Computed values

Formula, Space group, Case, Method, Remark, Result, measured
ErNiSn, "Pnma, no. 62", -, DFT (r2SCAN), -, formation energy -0.70 eV atom⁻¹, -
N2O11Sr2Ti6, "Cm, no. 8", -, DFT (r2SCAN), -, formation energy -3.08 eV atom⁻¹, -
L11 CuPt, -, -, "RPA on RPBE's orbitals, for r2SCAN's lowest face", -, γ_RPA 2.00 J/m², -
SrV2O6, C2/m, -, DFT (r2SCAN), -, calculated band-gap energy 3.27 eV, -
Cu2SnTe4Tl2, "Fmm2, no. 42", -, "the study of doping limits (r2SCAN+rVV10, against HSE06's band edges)", -, n-type Fermi-level pinning position below the conduction band edge 0.18 eV; p-type pinning level E_pin − E_VBM 0.31 eV, -
orthorhombic GaLiS2, -, -, r2SCAN+rVV10, -, electron effective mass m* 0.47 mₑ, -
COS, R3m, -, r2SCAN+rVV10, -, volumetric mass density 1.64 g/cc; formation energy ΔEcp relative to the most competing phases 162 meV/atom; E_coh per atom 5.07 eV atom⁻¹, -
CdInSbTe, "R3m, no. 160", (11-20) slab, r2SCAN+rVV10, -, surface formation energy 0.46 J/m², -
Hf6NSc, "C2/c, no. 15", -, DFT (r2SCAN), -, volumetric mass density 11.64 g/cc; formation energy ΔEcp relative to the most competing phases 35 meV/atom; E_coh per atom 6.39 eV atom⁻¹; DOS(EF) 0.69 per eV per atom, -
Gd3InO6, "Ia-3, no. 206", "(111) slab, on: cation", DFT (r2SCAN), with the NH3 split, energy of adsorption of NH3 at a metal or metalloid ion site -1.36 eV, -
Ge2Pt, "Pnnm, no. 58", isolated Zn solute atom, DFT (r2SCAN), -, Pt-site substitutional solution enthalpy of Zn 0.62 eV; heat of solution of zinc on the platinum sublattice at the solubility limit 0.88 eV; volume change per Zn atom substituting for Pt 2.0 Å3; binding energy E_bind of the Zn–vacancy pair (Zn on the Pt sublattice) 0.56 eV, -
K2TeS3, P-3, -, r2SCAN+rVV10, -, shear modulus 9 GPa; E 23 GPa, -
AlO4Sb, "I41md, no. 109", (310) slab, DFT (r2SCAN), may be polar, surface formation energy 1.68 J/m², -
BeCdTe2, "Pna21, no. 33", interstitial O, r2SCAN+rVV10, -, binding energy of an extra oxygen atom to the host lattice 1.47 eV; relaxation volume Ω_rel of an interstitial oxygen atom 13.9 Å3; M_tot(host cell + one O atom) − M_tot(host cell) 0.00 Bohr magnetons, -
In2Sb4SnZn, "I-4, no. 82", -, r2SCAN+rVV10, -, volume 32.8 Å³/atom, -
MoO6Sc3, "R-3, no. 148", "(0001) slab, on: anion", r2SCAN+U, -, anion-site hydrogen adsorption energy ΔE_ads -0.66 eV, -
CaGePt, "Pnma, no. 62", -, DFT (PBEsol), -, volume 19.2 Å³/atom, volume 19.59 Å³/atom (diffraction)
SnGeO4, P21/c, (001) surface, DFT (r2SCAN), -, surface formation energy 1.25 J/m², -
B2MoNi, "Pnma, no. 62", "(210) slab, NSP calculation", DFT (r2SCAN), -, work function 4.85 eV, -
Ti3Sn7O20, Cmmm, -, DFT (r2SCAN), -, calculated band-gap energy 2.20 eV, -
Cd7Hg24MnSe32, "Cm, no. 8", -, r2SCAN+rVV10, -, volumetric mass density 7.39 g/cc; formation energy ΔEcp relative to the most competing phases 27 meV/atom; E_coh per atom 2.18 eV atom⁻¹; DOS(EF) 0.00 per eV per atom, -
alpha-Si4Zr5, -, interstitial B, DFT (r2SCAN), -, binding energy of an extra boron atom to the host lattice -0.78 eV; relaxation volume Ω_rel of an interstitial boron atom 9.8 Å3; M_tot(host cell + one B atom) − M_tot(host cell) 0.00 Bohr magnetons, -
Sr2MgTi3O9, P4/mmm, -, r2SCAN+rVV10, -, electron DOS mass 1.67 mₑ; DOS effective mass md* for holes 5.68 mₑ; minimum energy separation to the next conduction band for states near the CBM 0.00 eV; smallest principal value of the conduction-band effective mass tensor 0.54 mₑ; maximum directional electron effective mass 1.36 mₑ; energy of the lowest opposite-spin conduction state above the conduction band minimum 0.00 eV, -
B2CIr2La, "I4/mmm, no. 139", -, DFT (PBEsol), -, volume 12.9 Å³/atom, -